Computed values

Zn2MgO3 [Cmc21, orthorhombic] by hybrid DFT (HSE06) → computed smallest valence-to-conduction band separation at the same k-point 3.45 eV [observed: Zn2MgO3 (alloy, P63mc): band gap 3.99 eV (film, optical transmission)]